Simulation summary

Crystal; Space group; Case; Theory; Remark; Result; measured
Ru3Pt; Imm2; on the lattice of Ru3Ni; DFT-PBEsol; -; bulk modulus 480 GPa; -
C18H10S2; P2_1/c, No. 14; -; r2SCAN+D3(BJ); -; formation energy -0.03 eV per atom; -
TiAlN2; Cm; -; DFT-r2SCAN; -; "density of states within about 0.4 eV of the Fermi level 0.304 states/eV per atom; energy relative to the P3m1 order -79.24 meV/atom"; -
TaVN; P4/nmm; -; MACE-MPA-0 (machine-learned potential); -; lowest optical phonon at the zone centre (negative if imaginary) 64.02 cm⁻¹; -
Ga6AlP6Sb; R3m, No. 160; -; rSCAN; -; calculated smallest direct gap 0.212 eV; -
NbNi3; R-3m; -; LAK; -; density of states within about 0.4 eV of the Fermi level 0.733 states/eV per atom; -
MgAgCl3; P2_1/m, No. 11; -; PET-OMAD-S (machine-learned potential); -; bulk modulus 14 GPa; -
CsCrAs2S7; C2; -; DFT-PBEsol; "not the ground state; without LO-TO splitting"; highest zone-center phonon frequency 427 cm⁻¹; -
Ca2ZrO4; I4/mmm; -; DD-RSH-CAM; -; calculated smallest direct gap 6.355 eV; -
Hf2MgC; Cmcm; -; PET-OMAD-S (machine-learned potential); without LO-TO splitting; highest zone-center phonon frequency 608 cm⁻¹; -
Mg2CdHg2Te5; C222_1, No. 20; -; PET-OMAD-S (machine-learned potential); -; formation energy -0.45 eV per atom; -
Pd7PbP2; I4/mmm, No. 139; -; DFT-r2SCAN; -; volume 15.9 Å³ per atom; -
MnGeSe4; P2/m; no spin; rev-vdW-DF2; -; "lattice constant a 6.054 Å; lattice constant b 3.361 Å; lattice constant c 6.495 Å; density 5.924 g/cm³; mean distance to the nearest neighbour 2.425 Å"; -
D019 Fe3Ge; -; biaxially strained by -1.2% in the (0001) plane; PBEsol+DMFT; -; "largest lasting moment of a d shell in the paramagnet 1.273 μB; largest instantaneous moment of a d shell 2.084 μB; mass enhancement of the quasiparticles 3.190"; -
lanthanum fluoride sulfide; P4/nmm, No. 129; biaxially strained by +1% in the (001) plane; DFT-PBEsol; -; "hole mass (harmonic mean over directions) 1.022 m_e; energy relative to the unstrained cell 1.726 meV/atom; mean in-plane stress, positive in tension 1.476 GPa"; -
Hg2Ge2SeS; P2_1/m, No. 11; -; DFT-PBEsol; -; volume 23.6 Å³ per atom; -
Cs2PoI6; Fm-3m, No. 225; biaxially strained by +4.5% in the (110) plane; DFT-r2SCAN; -; volume 51.4 Å³ per atom; unstrained Cs2PoI6 (Fm-3m): volume 45.52 Å³/atom (diffraction)
YGaSnSi; P4/mmm, No. 123; biaxially strained by +1% in the (110) plane; DFT-r2SCAN; -; calculated band gap 0.00 eV; -
Mg2LaBiO6; R3, No. 146; R3-ordered, unlike-pair fraction 62%; DFT-HSE06; -; calculated band gap 1.64 eV; -
Mn2Ir5Rh5; Pmmm, No. 47; -; TM; -; calculated band gap 0.00 eV; -
YTiVIr2; I-4m2; -; HSE03; -; volume 18.4 Å³ per atom; -
Ag2GaAsSe4; I-4, No. 82; -; DFT-HSE06; -; volume 26.6 Å³ per atom; -
1T-niobium disulphide; P-3m1, No. 164; under uniaxial strain of +1% in the [11-20] direction; vdW-DF; -; calculated band gap 0.00 eV; unstrained NbS2 (phase not stated): band gap 0 eV (a metal, no gap)
In3Ga2N5; I-4m2, No. 119; -; DFT-PBEsol; -; lowest optical phonon at the zone centre (negative if imaginary) 81.97 cm⁻¹; -
SrCu2CdSb2; P-3m1, No. 164; -; DFT (LDA); -; density of states within about 0.2 eV of the Fermi level 0.175 states/eV per atom; -
BaAuSn3; I4mm; -3% biaxial strain in the (001) plane; MVS; -; density of states within about 0.2 eV of the Fermi level 0.181 states/eV per atom; -
Ti5Cu6Al; Immm, No. 71; -; DFT-r2SCAN; -; "lattice constant a 4.199 Å; lattice constant b 6.435 Å; lattice constant c 12.47 Å; density 6.383 g/cm³; mean distance to the nearest neighbour 2.561 Å; shortest distance from Ti to its first shell of neighbours 2.569 Å"; -
carbon ditelluride; Cmce, No. 64; pressure: 3 GPa; vdW-DF-C09; -; lowest optical phonon at the zone centre (negative if imaginary) -52.80 cm⁻¹; -
Cs2GeClBr3; Immm, No. 71; biaxially strained by -2% in the (001) plane; DFT-r2SCAN; -; "hole mass (harmonic mean over directions) 0.157 m_e; energy relative to the unstrained cell 4.933 meV/atom; mean in-plane stress, positive in tension -1.053 GPa"; -
ZrVTi2Si4; Pmmm, No. 47; -; DFT-r2SCAN; -; density of states within about 0.2 eV of the Fermi level 0.500 states/eV per atom; -
Co2PtNi2Al5; P4mm, No. 99; -; DFT-r2SCAN; -; calculated band gap 0.00 eV; -
RbTl3I4; Cmmm, No. 65; -; DFT-PBEsol; doubtful; mean electron effective mass 0.31 electron masses; -